Computed values

Task: estimate the optB88-vdW result for Ga4InN2As3 (R3m) (at a pressure of 6 GPa).
Answer: calculated E_gap 0.0 eV

Q: What does PBEsol give for In3BN2P2 (P-4m2) (-0.75% biaxial strain in the (001) plane)?
A: The calculated E_gap is 0.0 eV.

As measured, V2CGe (MAX phase, P63/mmc) at ambient pressure has a band gap of 0 eV (a metal, no gap).
Task: estimate the HSE06 result for V2CGe (P63/mmc) (at 9 GPa).
Answer: calculated E_gap 0.0 eV

Q: What does HSE06 give for Sn2InZr (P4/mmm)?
A: The calculated E_gap is 0.0 eV.

Q: What does HSE06 give for Cr8NbTa3 (P-4m2)?
A: The calculated E_gap is 0.0 eV.

Q: What does LDA give for PdZrBa2O6 (Fm-3m)?
A: The calculated E_gap is 1.2 eV.

Task: estimate the LDA result for Nb2ZrCN2 (I4mm).
Answer: calculated E_gap 0.0 eV

Q: What does HSE06 give for Al2ScRb3Sb3H3 (R3)?
A: The calculated E_gap is 2.3 eV.

Q: What does HSE06 give for B2NP (P-4m2) (-3% biaxial strain in the (110) plane)?
A: The calculated E_gap is 1.8 eV.

Task: estimate the evGW0@PBEsol result for Cd4Hg2S3Se3 (P3m1) (lattice fixed to that of Hg2Zn4S3Se3).
Answer: calculated E_gap 0.9 eV

As measured, unstrained YSi2 (phase not stated) has a band gap of 0 eV (metallic, no gap).
Task: estimate the HSE06 result for AlB2-type YSi2 (+3.6% strain along the [1-100] axis, no transverse cell relaxation).
Answer: calculated E_gap 0.0 eV

Task: estimate the r2SCAN result for Na3H2F (P-3m1).
Answer: calculated E_gap 4.2 eV

Q: What does HSE06 give for SnHf2C (R3m)?
A: The calculated E_gap is 0.0 eV.

Experimentally, ZnCu2SiS4 (Pmn21) has an optical gap of 3.25 eV (orthorhombic wurtz-stannite, optical band edge).
Q: What does r²SCAN+rVV10 give for wurtz-stannite ZnCu2SiS4?
A: The calculated E_gap is 1.8 eV.

When Zn2MgO3 (alloy, P63mc) is measured, the band gap is 3.99 eV (film, optical transmission).
Task: estimate the LDA result for Zn2MgO3 (I4/mmm).
Answer: calculated E_gap 1.6 eV

In experiments on unstrained Al2Pt (Fm-3m), the band gap is 0 eV (a metal, no gap).
Task: estimate the OFR2 result for Al2Pt (Pnnm) (lattice fixed to that of PtSi2).
Answer: calculated E_gap 0.0 eV

Task: estimate the r2SCAN result for Al2SrSe4 (I422).
Answer: calculated E_gap 3.6 eV

As measured, unstrained SnCu5 (phase not stated) has a band gap of 0 eV (metallic, no gap).
Q: What does HSE06 give for SnCu5 (R32) (lattice fixed to that of Cu5Ge)?
A: The calculated E_gap is 0.0 eV.

Task: estimate the HSE06 result for Sn3AgAu4 (Pmm2) (+2% strain applied along the [001] axis).
Answer: calculated E_gap 0.0 eV

Q: What does PBEsol+DMFT give for MoZrSe2Te2 (P2/m)?
A: The calculated E_gap is 0.0 eV.

Q: What does HISS give for Ca3Al4Cd2 (P-62m)?
A: The calculated E_gap is 0.0 eV.

Task: estimate the DSH result for Pb2Cd3STe4 (R3m).
Answer: calculated E_gap 1.9 eV

Task: estimate the r²SCAN+rVV10 result for HfWS2Se2 (C2/m) (on the lattice of HfTiS2Se2).
Answer: calculated E_gap 0.0 eV

Experiment gives Zn0.40Cd0.60Te (alloy, F-43m) a band gap of 1.84 eV (film, 4.5 K, exciton photoluminescence plus binding energy).
Q: What does HSE12 give for Zn2Cd3Te5 (Imm2)?
A: The calculated E_gap is 2.0 eV.

In experiments on unstrained HfO2 (monoclinic, P21/c), the band gap is 6.0 eV (approximate).
Q: What does LDA give for HfO2 (Pmn21) ([100], [010] shear strain component = +2.25%)?
A: The calculated E_gap is 3.6 eV.

Q: What does PBEsol give for ZnMgS2 (Pna21) (-0.5% equibiaxial strain in (001))?
A: The calculated E_gap is 2.8 eV.

Task: estimate the HSE06 result for Al3PdZr2 (R-3m) (-1.5% strain applied along the [1-100] axis).
Answer: calculated E_gap 0.0 eV

When CdCl2 (phase not stated) is measured, the band gap is 6.7 eV (35 K, approximate, onset of interband transition above exciton peak, reflectance).
Task: estimate the WC result for CdCl2 (I-42d).
Answer: calculated E_gap 3.1 eV

Experimentally, unstrained MnSe (NaCl type, Fm-3m) has a band gap of 2.5 eV.
Task: estimate the PBEsol result for MnSe (Pmc21) (lattice fixed to that of MnS) (remark: doubtful: a control may not isolate what it is meant to, or may not be quite as described).
Answer: calculated E_gap 0.0 eV

Q: What does LDA (VWN) give for ZnRuGa (Pmmm) (on the lattice of MgRuGa)?
A: The calculated E_gap is 0.0 eV.

Task: estimate the MS-B86bl result for PdZr (P4/nmm) (lattice fixed to that of TaPd).
Answer: calculated E_gap 0.0 eV

Task: estimate the LDA result for MgSc2O4 (R3m).
Answer: calculated E_gap 2.8 eV